Computed values

ScAgOS (P3m1, trigonal) by MACE-MPA-0 (machine-learned potential) (remark: without LO-TO splitting) → highest zone-center phonon frequency 397 cm-1
HfGeSi$_2$O$_8$ (C2, monoclinic) by MACE-MPA-0+D3(BJ) (machine-learned potential) (remark: without LO-TO splitting) → highest zone-center phonon frequency 1031 cm-1
t-tellurium, -0.75% biaxial strain in the (11-20) plane by PET-MAD-S 1.6+D3(BJ) (machine-learned potential) (remark: without LO-TO splitting) → highest zone-center phonon frequency 136 cm-1; vs experiment: unstrained Te (trigonal, P3121): highest zone-centre phonon 140 cm⁻¹ (300 K, Raman scattering)
Cd$_5$MgS$_3$Se$_3$ (P3m1, trigonal) by PET-OMAD-S (machine-learned potential) (remark: without LO-TO splitting) → highest zone-center phonon frequency 350 cm-1
HfMoN2 (P-6m2) by PET-OMat-S (machine-learned potential) (remark: without LO-TO splitting) → highest zone-center phonon frequency 496 cm-1
VSiC2 (P3m1) by PET-OMat-S (machine-learned potential) (remark: without LO-TO splitting) → highest zone-center phonon frequency 788 cm-1
Ni$_2$LaP$_2$ (I4/mmm, tetragonal) by DFT-PBEsol (remark: without LO-TO splitting) → highest zone-center phonon frequency 331 cm-1
WTa (Cmmm, orthorhombic), -1.2% biaxial strain in the (001) plane by PET-OMat-S (machine-learned potential) (remark: without LO-TO splitting) → highest zone-center phonon frequency 189 cm-1
ordered W$_{0.5}$Mo$_{0.5}$O$_3$ (Pmma, orthorhombic) by PET-OMat-S (machine-learned potential) (remark: without LO-TO splitting) → highest zone-center phonon frequency 994 cm-1
In$_2$GeSiO$_7$ (Pm, monoclinic) by SevenNet-0 (machine-learned potential) (remark: without LO-TO splitting) → highest zone-center phonon frequency 954 cm-1
MoHfLi$_2$O$_6$ (R3, rhombohedral) by DFT-PBE (remark: without LO-TO splitting) → highest zone-center phonon frequency 846 cm-1
Nb$_2$Se$_5$ (C2/m, monoclinic) by SevenNet-l3i5 (machine-learned potential) (remark: without LO-TO splitting) → highest zone-center phonon frequency 263 cm-1